Simulation summary

compound & space group & case & method & result & experimental value \\
\hline
NaCuZr$_2$S$_4$ & P2/m & - & the learned potential PET-MAD, at its own relaxed structure and not DFT's & MLIP equilibrium volume V$_0$ 18.22 A^3/atom; MLFF formation energy at the MLFF-optimized geometry -1.406 eV atom⁻¹; energy above hull after MLIP-only relaxation 181 meV atom⁻¹ & - \\
ZnMnSe$_2$ & P$\bar{4}$m2 & - & GGA-PBEsol & net magnetic moment μ 0.00 μB per atom & - \\
TlCdI$_3$ & Cc & - & HSE06, on r2SCAN's cells & dE_g/dP (HSE06) -662.3 meV per GPa & - \\
KFeCl$_4$ & P1 & - & r2SCAN+U+rVV10 & ΔE$_f$ -1.46 eV atom⁻¹ & - \\
Na$_6$Pt$_3$H$_{10}$ & Fmmm & - & r2SCAN meta-GGA & cell volume per atom 13.9 A^3/atom & - \\
NaLaO$_2$ & I4$_1$/amd & - & derived from G0W0 with the Bethe-Salpeter equation (from r2SCAN) & computed absolute deviation of the optical gap from 5.2 eV 0.37 eV & - \\
ordered K$_{0.5}$Na$_{2.5}$Bi & R$\bar{3}$m & - & r2SCAN+rVV10 & compression modulus 21 GPa & - \\
Br6 Cs2 Na1 Sn1 & P4/m & NM calculation & r2SCAN+rVV10 & computed smallest direct gap 0.44 eV & - \\
ordered Mg$_{0.8}$Zn$_{0.2}$Zr & P4/mmm & - & r2SCAN meta-GGA & net magnetic moment μ 0.00 μB per atom & - \\
Tl$_2$Cu$_2$SnS$_4$ & Ibam & gap: HSE06, wavelength: 589, thickness: 500 & r2SCAN with independent particles and HSE06's gap, at long wavelengths & n(0) (IPA) 2.86; Δn(ω→0) in the IPA 0.074 & - \\
V2(PO4)F & I41/amd & - & r2SCAN meta-GGA & cell volume per atom 11.8 A^3/atom & - \\
Rb2MnF6 & P63mc & - & r2SCAN+U+rVV10 & cell volume per atom 15.5 A^3/atom & volume 15.67 Å³/atom (diffraction) \\
RbAgPd2F6 & Pmn21 & transition: Néel & r2SCAN linear response, mean field & linear-response MFA antiferromagnetic transition temperature T_N 832 K & - \\
LiTaMoO$_6$ & Cm & - & r2SCAN meta-GGA & mass density 5.66 g/cm³; E$_{hull}$ (compound itself excluded from the hull) 90 meV atom⁻¹; E$_{coh}$ per atom 6.06 eV atom⁻¹ & - \\
Ra$_5$Ni$_5$F$_{29}$ & P1 & - & r2SCAN+U & mass density 4.79 g/cm³; E$_{hull}$ (compound itself excluded from the hull) 46 meV atom⁻¹ & - \\
rhombohedral SbI3 & R-3 & - & r2SCAN+D4 & mass density 4.93 g/cm³ & density 4.92 g/cm³ (rhombohedral, 298 K) \\